Simulation summary

Mg3Pd2Au [Cmmm] was studied in DFT (r2SCAN), where its volume equals 16.3 Å³/atom.
Within r2SCAN+rVV10, against HSE06's band edges, an interstitial H atom (H_i) in TlYSe2 [R-3m] is found to have a defect's donor level, below the conduction-band bottom of 1.47 eV, an interstitial hydrogen's acceptor level above the valence-band top of 0.29 eV and a defect's deepest level, from the nearer band edge of 0.29 eV.
Cu2HfBr6 [C2/m] was studied in hybrid DFT (HSE06), where its calculated least direct gap equals 3.25 eV.
niobium-doped WS2 containing 10 mol% MoS2, with a dopant concentration of 10^20.5 cm⁻³, after growth in 10^−2 bar of hydrogen at 800 °C and anion share 1 followed by annealing at 500 °C was studied in our DFT code (r2SCAN) (remark: hydrogen from H2 or its compound with the anion, whichever gives it the lower chemical potential; an upper limit), where its log10 of the compensating charge per cm³ equals 12.
Within band alignment in G0W0 (on r2SCAN's bands), lithium hexachlorozirconate(0001) [R-3] is found to have an ionisation energy by G0W0 of 9.94 eV and an electron affinity by G0W0 at the most stable face of 3.63 eV.
Sc2Al12H [Cmmm] (no spin) was studied in DFT (r2SCAN), where its density equals 2.92 g/cm³, its cohesive energy equals 3.74 eV/atom and its states at Fermi level equals 0.369 per eV per atom.
Lu3Ni7B2 [P6_3/mmc] was studied in DFT (r2SCAN), where its energy of formation equals -0.54 eV/atom.
Ca3Au2 [R-3] was studied in DFT-PBE, where its volume equals 28.3 Å³/atom.
KBa4Au5 [Cmcm] was studied in DFT-PBE, where its net moment equals 0.00 μB/atom.
Within VASP (PBEsol), CuGaSe2 doped to 10^20.7 cm⁻³ with zinc and prepared at a growth temperature of 950 °C, a copper share of 1 and an anion share of 1 is found to have a log10 of the holes per cm³ of 21.07, an acceptor level of 0.0408 eV, a log10 of the compensating charge per cm³ of 20.16 and a supersaturation of -0.307 eV.
Within DFT (r2SCAN), Na2Pb2O3 [I2_13] is found to have an energy of formation of -1.36 eV/atom.
RhH [Fm-3m] was studied in DFT (r2SCAN), where its largest atomic moment equals 0.63 μB, its magnetisation equals 0.52 T, its size of the spin polarisation at Fermi level equals 43 % and its lead of parallel spins over the best other order equals 35 meV per magnetic atom.
Within DFT (r2SCAN), an interstitial He atom (He_i) in D88 pentavanadium trisilicide is found to have a binding energy of one added He atom of -2.98 eV, a volume that one added He atom takes up of 9.6 Å³ and a change of the cell's net moment with one He atom added of 3.46 μB.
dicesium sulfide [R-3m] was studied in rev-vdW-DF2, where its volume equals 42.1 Å³/atom. In the lab, Cs2S (Pnma) shows a volume of 39.93 Å³/atom (diffraction).
Within r2SCAN+rVV10, ThPb4Bi [Cmcm] is found to have a volume of 30.8 Å³/atom.
gadolinium oxide bromide [P-6m2] was studied in DFT (r2SCAN), where its largest atomic moment equals 6.82 μB, its magnetisation equals 0.00 T and its lead of parallel spins over the best other order equals -1 meV per magnetic atom.
InAlCl4 [I41/a] was studied in r2SCAN+rVV10, where its energy of formation equals -1.60 eV/atom.
KLi2(OH)3 [P2_1/m] was studied in r2SCAN+rVV10, where its energy of formation equals -1.63 eV/atom.
The (010) surface of Ta3BS [Cmcm] was studied in r2SCAN+rVV10, where its work function equals 3.85 eV.
Within DFT (r2SCAN), Ag3Mg2TaO6 [P6_322] is found to have an electronic permittivity by r2SCAN of 5.39.
half-Heusler LiGaSi(110) was studied in r2SCAN+rVV10, where its surface energy equals 0.94 J/m2.
Ni3Zn2Ge2 [R-3m] was studied in DFT (r2SCAN), where its density equals 8.20 g/cm³, its energy above competing phases equals 36 meV/atom, its cohesive energy equals 3.73 eV/atom and its states at Fermi level equals 0.45 per eV per atom.
Within r2SCAN+rVV10, CoRhO2(OH)2(100) [Pm] (no spin) is found to have a surface energy of 1.70 J/m2.
Within DFT (r2SCAN), CsBa3Pb2F11 [Cm] is found to have an energy of formation of -3.42 eV/atom.